Formula	Space group	Case	experimental value	Method	Cell volume per atom [Å³ per atom]
Ba₃Ti₃O₈	#12	uniaxial strain ε = -1% along [100]	-	PET-OMat-S (machine-learned potential)	14.3
Ta₂Nb₃N₅	#166	under 5 GPa	-	DFT-PBE	10.6
In₅BN₆	#157	-	-	DFT-PBEsol	13.3
hexagonal gadolinium oxide	#164	-	Gd2O3 (Ia-3): volume = 15.80 Å³/atom (293 K, diffraction)	SevenNet-0+D3(BJ) (machine-learned potential)	14.1
gamma-TiCu	P4/nmm	at 3 GPa	TiCu (P4/nmm) at ambient pressure: volume = 14.22 Å³/atom (diffraction)	EAM (force field)	14.5
RbFeTi3O8	Cm	-	-	PBE+U	12.2
AgInW₂O₈ (silver indium tungstate)	#13	(001) biaxial strain, ε = -2.4%	unstrained AgInW2O8 (P2/c): volume = 12.95 Å³/atom (diffraction)	DFT-PBEsol	12.1
AuCuSb	#25	(001) biaxial strain, ε = -1%	-	DFT-PBEsol	18.2